Calculated properties

MACE-MPA-0 (machine-learned potential) gives Ca2 H6 Os1 in Fm3̄m (-1% isotropic strain within the (110) plane) an elastic strain energy of 0.849 meV atom⁻¹ and an average of the two in-plane principal stresses (tension taken as positive) of -1.287 GPa.
PBE+D3(BJ) predicts that WTi2ReS8 in P-6m2 (+1.6% biaxial strain in the (0001) plane, other dimensions held) has an avg. NN distance r_NN of 2.419 Å, a smallest first-neighbour distance of titanium of 2.416 Å and a d_max from Ti to its first coordination shell of 2.432 Å.
revPBE+D3(BJ) gives Ba2SbI in P4/mmm (+2.4% biaxial strain in the (001) plane, other dimensions held) a minimum optical phonon frequency ω_min at the Γ point (imaginary modes negative) of 33.09 cm^-1.
DFT (LDA) gives cubic CsGeI3 in Pm-3m a calculated minimum direct band gap of 0.355 eV. Measurements on CsGeI3 (R3m) find a band gap of 1.63 eV.
DFT (LDA) gives HfTe2 in P-3m1 (+2.4% uniaxial strain along [0001]) an atomic volume of 28.1 Å3/atom.
SevenNet-l3i5 (machine-learned potential) predicts that As1 Ga4 P1 Sb2 in P1 (P1 ordering, 58% unlike pairs) has a bulk modulus of 52 GPa.
DFT (PBE) predicts that hexagonal WN in P6̄m2 has an enthalpy of formation of -0.07 eV/atom. Measurements on WN (P-6m2) find a formation enthalpy of -24.5 kJ/mol (δ, WC-type, 298 K).
DFT (PBEsol) gives Al2 As3 Ga1 in Imm2 (+1% isotropic strain within the (001) plane) a lattice parameter along the a axis of 4.064 Å, a b of 12.19 Å, a length of lattice vector c of 5.626 Å, a density of 4.154 g/cm^3, an avg. NN distance r_NN of 2.469 Å and a smallest first-neighbour distance of arsenic of 2.468 Å.
MACE-MPA-0 (machine-learned potential) predicts that RhCuAl in Fmmm has an atomic volume of 14.0 Å3/atom.
MACE-MPA-0 (machine-learned potential) gives Si6 Ta1 Ti2 in C222 an enthalpy of formation of -0.53 eV/atom.
MACE-MPA-0 (machine-learned potential) gives hexagonal close-packed Cd (under biaxial strain of +2% in the (0001) plane, other dimensions fixed) a minimum optical phonon frequency ω_min at the Γ point (imaginary modes negative) of 28.60 cm^-1.
DFT (r2SCAN) gives a two-dimensional crystal of Hf1 S2 Se2 Ti1 an ionisation energy of 5.91 eV.
PBE+U gives AgCoTi2F11 in C2/m an enthalpy of formation of -3.10 eV/atom.
DFT (PBE) gives Ge1 Lu1 Nb1 O8 Si1 in I4̄m2 (external pressure of 4 GPa) a relative volume change of -1.998 %.
DFT (PBEsol) gives CuPt-ordered In₀.₅Ga₀.₅P in R3m a density of 4.505 g/cm^3, an avg. NN distance r_NN of 2.402 Å, a lattice parameter along the a axis of 3.999 Å, a length of lattice vector c of 19.68 Å and an average P-site bond length (4 nearest neighbors) of 2.454 Å.
SCAN gives In1 N3 Sc1 Y1 in Imm2 (remark: doubtful) a hole effective mass (harmonic mean over directions) of 0.629 m_0.
DFT (PBE) gives delta-TiN a bulk modulus of 279 GPa. When TiN (Fm-3m) is measured, the bulk modulus is 318 GPa (rock-salt).
PBE+D3 predicts that MgZnO2 in Cmmm (-1.6% biaxial strain in the (001) plane) has an atomic volume of 12.5 Å3/atom.
PW91 predicts that 4H-ZnS (initial space group P63mc) has a calculated minimum direct band gap of 2.001 eV. In the lab, it shows a band gap of 3.85 eV (4H).
DFT (PBEsol) predicts that Mg2 N4 Si1 Sn1 in I4̄ (-1% isotropic strain within the (001) plane) has a hole effective mass (harmonic mean over directions) of 1.116 m_0, an elastic strain energy of 1.197 meV atom⁻¹ and an average of the two in-plane principal stresses (tension taken as positive) of -1.528 GPa.
DFT (PBEsol) gives a two-dimensional crystal of Ga1 S1 a mean 2D Young's modulus of 81.56 N/m.
DFT (LDA) predicts that Hf1 S6 Zr2 in P3̄m1 (-3% isotropic strain within the (0001) plane) has an elastic strain energy of 27.69 meV atom⁻¹ and an average of the two in-plane principal stresses (tension taken as positive) of -7.401 GPa.
PW91 gives Hf2 Nb1 O8 Ti1 in Cm an enthalpy of formation of -3.18 eV/atom.
revPBE predicts that wurtzite InN in P63mc has an atomic volume of 16.8 Å3/atom. Measurements on InN (P63mc) find a volume of 15.39 Å³/atom (diffraction).
DFT (PBEsol) predicts that Pb2ZrSnO6 in I4mm has a hole effective mass (harmonic mean over directions) of 0.656 m_0.
PBE+U gives Cs1 Gd1 Mg1 S3 in Cmcm an enthalpy of formation of -1.93 eV/atom.
PBE+U predicts that F5 Fe4 O3 in Cmcm has a max. atomic spin moment m_s of 4.300 μ_B.
PET-OMat-S (machine-learned potential) predicts that VRuSi in F-43m has a second-order elastic constant C11 of 154.2 GPa, a second-order elastic constant C12 of 159.0 GPa and a second-order elastic constant C44 of 13.72 GPa.
DFT (r2SCAN) predicts that Mo1 Se1 Te1 in P6₃mc has a hole effective mass (harmonic mean over directions) of 1.013 m_0.
rigid-ion Morse (force field) predicts that ordered Sn₀.₅Ge₀.₅O₂ in Cmmm (+3% isotropic strain within the (010) plane) has an elastic strain energy of 35.87 meV atom⁻¹ and an average of the two in-plane principal stresses (tension taken as positive) of 16.86 GPa.
DFT (PBE) gives ordered Na₀.₄Li₀.₆F in I4/mmm an enthalpy of formation of -2.81 eV/atom.
GFN1-xTB (tight binding) gives GeSi3 in P3m1 (+1.5% biaxial strain in the (0001) plane) an atomic volume of 23.1 Å3/atom.